First-principles data

MoPt2-type VPt2
functional: DFT (PBEsol)
enthalpy of formation: -0.58 eV atom⁻¹
measured: formation enthalpy = -111.6 kJ/mol (direct synthesis calorimetry at 1473 K)

tetragonal NbMoN [P4/nmm]
functional: PET-OMat-S (machine-learned potential)
enthalpy of formation: -0.71 eV atom⁻¹

orthorhombic Mn5Fe [Cmmm]
functional: DFT (PBEsol)
remark: doubtful
enthalpy of formation: -0.02 eV atom⁻¹

orthorhombic Nb2NiPtGe2 [Pmc21], superlattice with a 1 + 1 repeat
functional: DFT (PBEsol)
enthalpy of formation: -0.59 eV atom⁻¹